DFT results

According to DFT-HSE06, Sn6STe5 [P-3m1] has an atomic volume of 30.7 Å³/atom. According to MS0, PtPd3 [P-6m2] has an atomic volume of 14.6 Å³/atom. At the DFT-r2SCAN level, half-Heusler GaPtTa shows an atomic volume of 18.2 Å³/atom. According to DFT-r2SCAN, Sc3Al [I4/mmm] has an atomic volume of 21.8 Å³/atom. According to PET-OMat-S (machine-learned potential), SnMg3S2Te2 [P3m1] (pressure: 6 GPa) has an atomic volume of 26.7 Å³/atom. According to optB86b-vdW+U, scheelite-type CaMoO4 [I41/a] has an atomic volume of 13.0 Å³/atom. In experiments on it, the volume is 12.99 Å³/atom (298 K, diffraction). At the PET-OMAD-S (machine-learned potential) level, ordered In0.25Ga0.75P0.5As0.5 [P-4m2] shows an atomic volume of 22.6 Å³/atom. According to DFT-r2SCAN, NaZnAs [P-6m2] has an atomic volume of 22.5 Å³/atom.